Computed values

Formula; Symmetry; Method; Volume [Å3/atom]; experiment
Na; Im-3m; MACE-MPA-0 (machine-learned potential); 37; volume = 39.49 Å³/atom (293 K, diffraction)
Mg6S3Se2Te; Cm; DFT (PBEsol); 25; -
orthorhombic Ta2O5; Cmmm; PET-MAD-S 1.6 (machine-learned potential); 14; Ta2O5 (Pmmm): volume = 12.73 Å³/atom (diffraction)
rock-salt LaSb; Fm-3m; DFT (PBEsol); 34; volume = 34.35 Å³/atom (diffraction)